Formula; Space group; System; Functional; Remark; Result; experimental value
Al4C3; C2/m, #12; Zn atom occupying an Al lattice site (site 1 of 2), +1.2% biaxial strain in the (11-20) plane, 1/16 doping; PBE+D3; doubtful: it includes the strain energy of another functional's geometry; substitutional energy 2.53 eV; -
1T-HfS2; -; -; PBE0@PBE; -; theoretical E_gap 2.39 eV; band gap 2.0 eV (1T layered)
Ga6Te3SeS2; -; freestanding sheet; GGA-PBEsol; -; "mean NN distance 2.478 Å; vertical height h between the lowest and highest atoms 4.926 Å; cell length a 6.676 Å; average distance from Se to its 3 nearest neighbors 2.529 Å; average distance from S to its 3 nearest neighbors 2.411 Å"; -
Mg2SnSiN4; Pc, #7; neutral Mg interstitial, simulation box of 32 atoms; PBE+D3; -; "theoretical largest energy gap near the Fermi level 1.176 eV; theoretical energy gap between occupied and unoccupied states 1.176 eV"; -
In5GaN6; Cm, #8; -; DFT-LDA; -; volume per atom 14.6 Å3/atom; -
ordered Ta0.5Nb0.5C; P-6m2, #187; (11-20) facet, 5.5 Å thick film; GGA-PBEsol; -; "mean NN distance 2.072 Å; film thickness (nucleus to nucleus) 4.109 Å; minimum nearest-neighbour distance 2.028 Å"; -
PbSnSe2; P4/nmm, #129; (100) facet, 8.7 Å thick film; PBE0@PBE; -; theoretical E_gap 1.91 eV; -
HfTi2N3; I4/mmm, #139; (110) facet, 8.7 Å thick film; GGA-PBEsol; -; surface energy γ 1.57 J/m^2; -